Computed values

| compound | space group | case | functional | remark | result | measured |
|---|---|---|---|---|---|---|
| TaSi2C3 | #44 | - | HSE06 | - | incompressibility 222 GPa | - |
| InZn2CuSr | #44 | - | r²SCAN | - | intrinsic resistivity at 300 K 16.6 micro-ohm cm | - |
| GeSi3 | Cmcm | - | r²SCAN | - | lattice parameter a 7.765 Å; lattice parameter b 10.98 Å; cell parameter along the c axis 3.883 Å; density ρ 3.147 g/cm3; mean nearest-neighbour distance 2.362 Å | - |
| CuHfSc2 | #123 | - | BEEF-vdW | - | incompressibility 79 GPa | - |
| AgCsTe | #129 | - | r²SCAN+D3(BJ) | - | theoretical band gap Eg 1.36 eV | - |
| Pb2ZnSeS2 | C2/c | on the lattice of Pb2SnSeS2 | MACE-MPA-0 (machine-learned potential) | without LO-TO splitting | highest-frequency Γ mode without LO–TO splitting 229 cm⁻¹ | - |
| GaAg2BO4 | #82 | +0.75% biaxial strain in the (001) plane | MACE-MPA-0+D3(BJ) (machine-learned potential) | without LO-TO splitting | highest-frequency Γ mode without LO–TO splitting 835 cm⁻¹ | - |
| Pt2Mo | #71 | - | HISS | - | average volume per atom 14.8 A^3/atom | volume = 15.06 Å³/atom (diffraction) |
| AlInPSb | #115 | - | SCAN | - | CBM effective mass 0.08 m_0 | - |
| Pd3Mg2Sb | #164 | +2.4% biaxial strain in the (0001) plane, other dimensions held | r²SCAN | - | DOS within ~0.2 eV of EF 0.338 states/eV per atom; mean in-plane stress σ∥ (positive = tensile) 5.546 GPa | - |
| IrBa2 | #186 | - | HSE06 | - | theoretical band gap Eg 0.00 eV | - |
| α-Bi2SeO5 | #39 | -0.8% uniaxial strain along [001] | MACE-MPA-0+D3(BJ) (machine-learned potential) | - | ΔE vs. the undeformed cell 0.293 meV per atom; uniaxial stress (+ tensile, − compressive) -0.720 GPa | - |